Computed values

Q: What does r²SCAN give for TiPdSi2 in Pmc21?
A: The formation enthalpy is -0.48 eV atom⁻¹.

Task: estimate the LDA result for In2Al3P2As3 in R3m (remark: without LO-TO splitting).
Answer: highest-frequency Γ mode without LO–TO splitting 432 cm^-1

When In (I4/mmm) is measured, the mean surface energy is 0.674 J/m² (high temperature, near melting point).
Q: What does SCAN give for a (111) slab of bcc indium (10.7 Å thin film) (remark: doubtful: it includes the strain energy of another functional's geometry)?
A: The E_surf is 0.30 J/m^2.

Q: What does r2SCAN+D3(BJ) give for a Bi_Te center in t-tellurium (substituted fraction x = 1/27) (remark: doubtful: it includes the strain energy of another functional's geometry)?
A: The substitutional energy is -0.12 eV.

Task: estimate the PBEsol result for the (110) surface of NbRuCoAl in P4mm (4.3 Å film).
Answer: E_surf 2.10 J/m^2

Q: What does PET-OMAD-S+D3(BJ) (machine-learned potential) give for a sheet of W2S3Te in Pmn21 (1 layer)?
A: The cleaving energy is 0.92 J/m^2.

Task: estimate the PBEsol result for an Au_Cd center in hcp cadmium in P6_3/mmc (substituted fraction x = 1/36).
Answer: length of lattice vector a 2.924 angstrom, lattice constant c 5.616 angstrom, mean distance between the dopant and its 12 nearest neighbours 3.042 angstrom and lattice volume change on a per-atom basis -1.100 %

Q: What does LDA give for TaNb2C3 in R32?
A: The average DOS within approximately ±0.4 eV of the Fermi level is 0.728 states/eV per atom, the highest Γ-point phonon frequency of the simulation cell is 544.2 cm^-1 and the ΔE_mix vs. P-6m2 NbC and P-6m2 TaC is -0.907 meV atom⁻¹.

Q: What does r²SCAN give for an ultrathin sheet of Al8Te4SeS3?
A: The length of lattice vector a is 7.718 angstrom, the cell length b is 13.37 angstrom and the thickness d from the bottommost to the topmost atom is 5.016 angstrom.

Q: What does PBE+D3(BJ) give for a neutral V_As center (next to 1 Ga and 3 In) in InGaAsSb in P3m1 (32 atoms/cell) (remark: doubtful: the moment doesn't fit the electron count, so bands are partly filled on this k-mesh)?
A: The net spin magnetisation per cell is 0.554 μB and the highest spin magnetic moment among all atomic sites is 0.103 μB.

Q: What does PET-OMAD-S (machine-learned potential) give for a (110) slab of YScInN3 in I4mm (9.4 Å thin film)?
A: The E_surf is 0.94 J/m^2.

In experiments on NaAlGe (P4/nmm), the volume is 21.46 Å³/atom (diffraction).
Task: estimate the PBEsol result for NaAlGe in P4/nmm.
Answer: volume 21.2 Å^3/atom